monoclinic YInI6 (C2), two-dimensional structure, 1-layer
functional: DFT-r2SCAN
calculated minimum vertical band gap: 2.236 eV

monoclinic Sr5CaO6 (010) (C2/m), slab thickness = 16.1 Å
functional: HSE12
calculated minimum vertical band gap: 3.130 eV

SnGeSeTe (R3m), (11-20) surface, 6.3 Å film
functional: GLLB-SC
calculated minimum vertical band gap: 1.382 eV

triclinic NbS2F2 (P-1)
functional: HSE06+D3
calculated minimum vertical band gap: 2.886 eV

tetragonal RbK2H2F (001) (I4/mmm), slab thickness = 8.4 Å
functional: DFT-r2SCAN
calculated minimum vertical band gap: 4.216 eV

monoclinic ScSbSe3 (P21/m)
functional: HISS
calculated minimum vertical band gap: 1.750 eV

monoclinic Mo2S2SeTe (C2/m), two-dimensional structure, 1-layer
functional: optB86b-vdW
calculated minimum vertical band gap: 1.527 eV

tetragonal InGa2As2Sb (100) (I-4m2), slab thickness = 4.2 Å
functional: optPBE-vdW
calculated minimum vertical band gap: 0.792 eV

orthorhombic LaInOSe2 (110) (Aem2), slab thickness = 7.9 Å
functional: DFT-HSE06
calculated minimum vertical band gap: 2.340 eV

Cd2SnBr6 (C2/m), sheet, 1 layer
functional: HSE06+D3
calculated minimum vertical band gap: 3.790 eV

hexagonal LiBa2CuP2 (11-20) (P-6m2), slab thickness = 4.3 Å
functional: DFT-r2SCAN
calculated minimum vertical band gap: 0.746 eV

trigonal CsSnSbBr6 (11-20) (P312), slab thickness = 11.2 Å
functional: DFT-HSE06
calculated minimum vertical band gap: 3.079 eV

monoclinic In2Al3P3As2 (010) (Cm), slab thickness = 4.0 Å
functional: DFT-HSE06
calculated minimum vertical band gap: 2.768 eV

trigonal SrMg2As2 (10-11) (P-3m1), slab thickness = 16.9 Å
functional: HISS
calculated minimum vertical band gap: 2.514 eV

monoclinic SrCaI4 (P2/m), two-dimensional structure, 1-layer
functional: vdW-DF3-opt2
calculated minimum vertical band gap: 3.997 eV

tetragonal ScAlN2 (101) (P4/nmm), slab thickness = 11.5 Å
functional: SCAN+rVV10
calculated minimum vertical band gap: 0.362 eV

HfFeIrGa (F-43m)
functional: MS0
calculated minimum vertical band gap: 0.692 eV

monoclinic Pb5SSe3Te (010) (Cm), slab thickness = 8.7 Å
functional: HISS
calculated minimum vertical band gap: 1.964 eV

orthorhombic Ag2TeS2Se (010) (Cmc21), slab thickness = 4.2 Å
functional: DFT-HSE06
calculated minimum vertical band gap: 2.494 eV

monoclinic ThTlTe2Br (P21/m)
functional: DFT-HSE06
calculated minimum vertical band gap: 2.080 eV

Cd2Zn3Se5 (I-4m2)
functional: DFT-r2SCAN
calculated minimum vertical band gap: 1.383 eV

orthorhombic Lu2ZrO5 (001) (Cmcm), slab thickness = 10.7 Å
functional: DFT-PBEsol
calculated minimum vertical band gap: 3.262 eV

tetragonal SrCaTe4 (100) (P4/nbm), slab thickness = 10.3 Å
functional: DFT-PBEsol
calculated minimum vertical band gap: 1.083 eV

monoclinic Cs2SnHg2Te4 (100) (C2/m), slab thickness = 8.1 Å
functional: DFT-HSE06
calculated minimum vertical band gap: 2.071 eV

RbAgF2 (R-3m), (10-10) surface, 7.1 Å film
functional: DFT (LDA)
calculated minimum vertical band gap: 1.940 eV

cubic Sr2RuH6 (110) (Fm-3m), slab thickness = 8.0 Å
functional: HISS
calculated minimum vertical band gap: 3.333 eV

rhombohedral KBiTe2 (R-3m)
functional: HISS
calculated minimum vertical band gap: 2.075 eV

monoclinic CoSeBr (C2/m), two-dimensional structure, 2 monolayers
functional: DFT-HSE06
calculated minimum vertical band gap: 2.193 eV

MgZnO2 (P4/nmm), (100) surface, 9.0 Å film
functional: DFT-PBEsol
calculated minimum vertical band gap: 0.892 eV
lab value: MgZnO2 (alloy, P63mc): band gap = 4.5 eV (film)

SrS3, thin (100)-oriented layer, ~13 Å thick, outermost S replaced by O
functional: DFT-HSE06
remark: doubtful: the cells may differ in a second way, such as a distortion that only some of them made, so their differences needn't come from the stated change
calculated minimum vertical band gap: 2.951 eV

monoclinic CaScAuTe3 (010) (P21/m), slab thickness = 10.3 Å
functional: HISS
calculated minimum vertical band gap: 1.031 eV

KTl, thin (11-20)-oriented layer, ~11 Å thick
functional: HISS+SOC
remark: doubtful: the gap is so narrow that the bands may be crossed or inverted
calculated minimum vertical band gap: 0.118 eV